DFT results

| formula | symmetry | system | functional | remark | result | measured |
|---|---|---|---|---|---|---|
| CdAuP | No. 194 | - | SCAN | - | average volume per atom 20 Å³/atom | - |
| K2CdTiO4 | No. 82 | - | PBEsol | - | Hill shear modulus 12.53 GPa; VRH Young's modulus 34.31 GPa; second-order elastic constant C11 98.63 GPa; second-order elastic constant C12 36.03 GPa; second-order elastic constant C13 46.38 GPa | - |
| SeO4 | No. 15 | - | HSE06+D3(BJ) | not the ground state | calculated band gap 1.5 eV | - |
| NaMnO2 (sodium manganese(III) oxide) | No. 2 | - | HSE06 | - | largest single-site spin moment (m_max) 3.256 μB | ordered moment = 2.92 μB (for Mn, neutron powder diffraction) |
| Cr3Au5 | No. 65 | at p = 6 GPa | r2SCAN+rVV10 | not the ground state | average volume per atom 16 Å³/atom | - |
| Pt4CuAl3 | No. 10 | - | HSE06 | - | formation energy from the elements -1.0 eV/atom | - |
| γ-lead tetragermanate | - | uniaxially strained by +2.4% along [100] | PBEsol | - | calculated direct band gap 3.752 eV | - |
| TlAlPo2 | No. 140 | (001) plane strained biaxially by +1.5% | HSE06 | - | εzz (z normal to the (001) plane) -0.688 % | - |
| MgZn5Se2Te4 | No. 156 | (0001) plane strained biaxially by +1.2% | HSE06 | - | average volume per atom 28 Å³/atom | - |
| Rb2K2ZnP2 | R-3m | +2.4% uniaxial strain along [1-100] | r2SCAN | - | E_strain 1.469 meV/atom; σ (uniaxial, tension positive) 0.564 GPa | - |
| MgLa2CoO6 | No. 148 | uniaxially strained by -0.8% along [0001] | PBEsol+DMFT | - | largest long-lived d-shell local moment in the paramagnetic state 0.979 μB; maximum short-time (τ = 0) d-shell moment 1.528 μB | - |
| V6C3B | No. 146 | at the lattice parameters of V6C3N | r2SCAN | - | average nearest-neighbor distance 1.991 Å; avg. NN distance at the B site (6 neighbors) 2.065 Å | - |